{"compound": "Hg2AgAlTe4", "space_group": "I-42m", "method": "MVS", "electron effective mass [m_e]": 0.15}
{"compound": "Sn3SbO4F3", "space_group": "R3, no. 146", "method": "GGA-PBEsol", "remark": "without LO-TO splitting", "highest phonon wavenumber at q = 0 (without LO–TO splitting) [cm-1]": 730}
{"compound": "chalcopyrite MgSiAs2", "system": "-3% biaxial strain in the (110) plane, other dimensions held", "measured": "unstrained MgSiAs2 (I-42d): band gap = 1.83 eV", "method": "HSE", "calculated min. direct gap [eV]": 1.625}
{"compound": "CaI2", "space_group": "P42/mnm, no. 136", "measured": "CaI2 (P-3m1): formation enthalpy = -535.9 kJ/mol (298 K)", "method": "LDA", "formation enthalpy [eV/atom]": -1.99}
{"compound": "CsH", "space_group": "P63/mmc", "method": "HSE06+BSE", "binding energy E_b of the lowest-energy direct exciton [eV]": 0.569, "energy of the first bright exciton [eV]": 2.512}
{"compound": "PbSn3Co2", "space_group": "Fmm2, no. 42", "method": "PET-OMat-S (machine-learned potential)", "mean atomic volume [Å3/atom]": 19.3}
{"compound": "In4Sc3Hf", "space_group": "I4/mmm, no. 139", "method": "SevenNet-l3i5 (machine-learned potential)", "G_VRH [GPa]": 27.68, "VRH-averaged elastic modulus E [GPa]": 74.08, "single-crystal elastic constant C11 [GPa]": 114.4, "single-crystal elastic constant C12 [GPa]": 47.65, "single-crystal elastic constant C13 [GPa]": 64.11, "single-crystal elastic constant C33 [GPa]": 106.8}
{"compound": "B2S2O9", "space_group": "C2, no. 5", "method": "r2SCAN+D3(BJ)", "mean atomic volume [Å3/atom]": 10.6}
{"compound": "Bi2SnIn2", "space_group": "C2/m, no. 12", "system": "+1% biaxial strain in the (100) plane", "method": "r²SCAN", "remark": "doubtful", "average DOS within approximately ±0.2 eV of the Fermi level [states/eV per atom]": 0.395, "strain energy [meV per atom]": 1.055}
{"compound": "Ga5IrTi3", "space_group": "P-62m, no. 189", "method": "optB88-vdW", "average DOS within approximately ±0.2 eV of the Fermi level [states/eV per atom]": 0.723}
{"compound": "Pd3AuW2", "space_group": "Pmm2, no. 25", "method": "GGA-PBEsol", "remark": "without LO-TO splitting", "highest phonon wavenumber at q = 0 (without LO–TO splitting) [cm-1]": 219}
{"compound": "MoAl4", "space_group": "I4/m", "method": "GGA-PBEsol", "average DOS within approximately ±0.2 eV of the Fermi level [states/eV per atom]": 0.520}
{"compound": "Cu4FeS4", "space_group": "I-42m, no. 121", "system": "+3% uniaxial strain along [001], other dimensions held", "method": "MACE-MPA-0 (machine-learned potential)", "remark": "without LO-TO splitting", "highest phonon wavenumber at q = 0 (without LO–TO splitting) [cm-1]": 325}
{"compound": "Zn3Hg2MgS6", "space_group": "P3m1, no. 156", "method": "GGA-PBEsol", "single-crystal elastic constant C13 [GPa]": 46.35, "single-crystal elastic constant C33 [GPa]": 123.5, "single-crystal elastic constant C44 [GPa]": 18.73, "ν (Hill average)": 0.349, "polycrystalline P-wave velocity [km s⁻¹]": 4.302, "shear sound speed (polycrystalline) [km s⁻¹]": 2.074}
{"compound": "Au6Sn2BiSb3", "space_group": "Amm2", "method": "MACE-MPA-0 (machine-learned potential)", "formation enthalpy [eV/atom]": -0.08}
{"compound": "Au5Pt", "space_group": "P4/mmm", "method": "TPSS", "average DOS within approximately ±0.2 eV of the Fermi level [states/eV per atom]": 0.351}